DFT results

## 1T-hafnium(IV) selenide, -0.75% equibiaxial strain in (0001)
PBE+D3(BJ) results
ε<sub>⊥</sub> (normal to the (0001) plane): 0.280 %

## WMo<sub>3</sub>S<sub>8</sub> (Pm)
r2SCAN+rVV10 results
density of states N(E) averaged over approximately E<sub>F</sub> ± 0.4 eV: 0.285 states/eV per atom

## cubic TiS2 (Fd-3m)
PET-OMat-S (machine-learned potential) results
formation energy: -1.27 eV per atom
observed: TiS2 (P-3m1): formation enthalpy -407 kJ/mol (powder, thermochemical tables of Kubaschewski et al.)

## PbPd<sub>2</sub>O<sub>3</sub> (Cmmm), at a pressure of 8 GPa
r2SCAN results
mean atomic volume: 13.5 Å^3/atom

## W<sub>2</sub>SSe<sub>3</sub>, isolated sheet
PBE+SOC results
calculated band-gap energy: 1.27 eV

## La<sub>2</sub>CuTiSe<sub>6</sub> (Fm-3m)
MACE-MPA-0 (machine-learned potential) results
mean atomic volume: 23.9 Å^3/atom

## LuVAg (Fmm2), on the lattice of LuVCd
PBE results
total magnetic moment per atom: 0.00 μ_B/atom

## Nb<sub>8</sub>CN<sub>7</sub> (P-3m1), shear strain of +1.5% between the [1-100] and [0001] directions
WC results
density of states N(E) averaged over approximately E<sub>F</sub> ± 0.4 eV: 0.274 states/eV per atom

## InAl<sub>3</sub>N<sub>4</sub> (Pm)
PET-OMAD-S (machine-learned potential) results
mean atomic volume: 11.6 Å^3/atom

## famatinite Ga<sub>3</sub>AlAs<sub>4</sub>
GFN1-xTB (tight binding) results
mean atomic volume: 23.4 Å^3/atom

## Zn3SeTe2 (C222)
PET-OMat-S (machine-learned potential) results
lowest zone-centre optic mode frequency (negative when imaginary): 51.45 1/cm

## Sr<sub>2</sub>ZrVO<sub>6</sub> (P4/mmm), +3% equibiaxial strain in (001)
PET-OMat-S (machine-learned potential) results
mean atomic volume: 13.8 Å^3/atom

## HfMoN<sub>2</sub> (P-3m1)
PBEsol results
remark: without LO-TO splitting
maximum zone-center phonon frequency (no LO-TO splitting): 579 1/cm

## In<sub>2</sub>CS (P3m1)
PBEsol results
mean atomic volume: 20.6 Å^3/atom

## Ni<sub>3</sub>Sb (Pm-3m)
MACE-MPA-0 (machine-learned potential) results
E − E(Pmmn): 7.31 meV/atom

## In3GaSe2S2 (R3m)
PBE+D3(BJ) results
mean atomic volume: 26.5 Å^3/atom

## rock-salt GeC (Fm-3m), +3% biaxial strain in the (001) plane, other dimensions held
r2SCAN results
remark: doubtful; without LO-TO splitting
maximum zone-center phonon frequency (no LO-TO splitting): 215 1/cm

## Ti<sub>2</sub>Ta<sub>2</sub>NbCo<sub>5</sub> (P4/mmm), -1.5% equibiaxial strain in (110)
PET-OMAD-S (machine-learned potential) results
E<sub>strain</sub>: 4.056 meV/atom
half-trace of the in-plane stress tensor (compression negative): -3.283 GPa

## alpha-GeTe (R3m), +2.4% uniaxial strain along [0001]
PET-MAD-S 1.6 (machine-learned potential) results
mean atomic volume: 28.3 Å^3/atom
observed: unstrained GeTe (Fm-3m): volume 26.81 Å³/atom (diffraction)

## CoIr2Si6 (I4/mmm)
PET-OMat-S (machine-learned potential) results
remark: without LO-TO splitting
maximum zone-center phonon frequency (no LO-TO splitting): 361 1/cm

## orthorhombic lanthanum dititanate (Cmc2<sub>1</sub>)
SevenNet-l3i5 (machine-learned potential) results
formation energy: -3.34 eV per atom

## CrSe2 (P63/mmc), +2% biaxial strain in the (0001) plane
r2SCAN+rVV10 results
remark: without LO-TO splitting
maximum zone-center phonon frequency (no LO-TO splitting): 399 1/cm

## HfSn<sub>3</sub>S<sub>8</sub> (R-3m), [1-100] axis strained uniaxially by -0.5%
HSE06@PBE results
calculated minimum direct band gap: 1.600 eV

## Ta<sub>2</sub>WMo<sub>2</sub> (Fmmm), +3% equibiaxial strain in (001)
PBE results
density of states N(E) averaged over approximately E<sub>F</sub> ± 0.2 eV: 0.562 states/eV per atom

## Mg<sub>2</sub>CdZnO<sub>4</sub> (P4/mmm), [110] axis strained uniaxially by +1%
PET-OMat-S (machine-learned potential) results
E<sub>strain</sub>: 0.629 meV/atom
uniaxial stress (tension positive): 1.868 GPa

## anti-NiAs-type niobium(III) nitride, +1% equibiaxial strain in (0001)
PBE results
lowest zone-centre optic mode frequency (negative when imaginary): 157.0 1/cm

## KZnCO<sub>3</sub>F (P-6m2)
r2SCAN results
formation energy: -1.87 eV per atom

## Li<sub>4</sub>AsH (I4<sub>1</sub>/a), [001] axis strained uniaxially by -2.25%
r2SCAN+D3(BJ)-ATM results
mean atomic volume: 14.6 Å^3/atom

## WN (tungsten mononitride) (P6<sub>3</sub>mc)
r2SCAN results
lowest zone-centre optic mode frequency (negative when imaginary): 88.91 1/cm

## RuSi<sub>2</sub> (Fm-3m), keeping the NiSi<sub>2</sub> lattice
LDA results
remark: without LO-TO splitting
maximum zone-center phonon frequency (no LO-TO splitting): 373 1/cm

## Pb<sub>3</sub>Si<sub>5</sub>C<sub>4</sub> (P3m1)
PBEsol results
crystal density: 6.607 g/cm3
⟨d<sub>NN</sub>⟩: 2.068 Å
length of lattice vector a: 3.360 Å
unit-cell parameter c: 20.82 Å
average distance from the Pb site to the atoms in its nearest-neighbour shell: 2.896 Å

## LaScTa₂O₈ (Cm, #8), -1% uniaxial deformation along [100]
MACE-MPA-0 (machine-learned potential) results
mean atomic volume: 13.8 Å^3/atom